How well do first-principles methods describe Rb2PuCl5 (Pnma)?

Volume: calculated: r2SCAN+U 30.19 Å³/atom; r2SCAN+rVV10 28.96 Å³/atom | experiment: 29.81 Å³/atom (diffraction)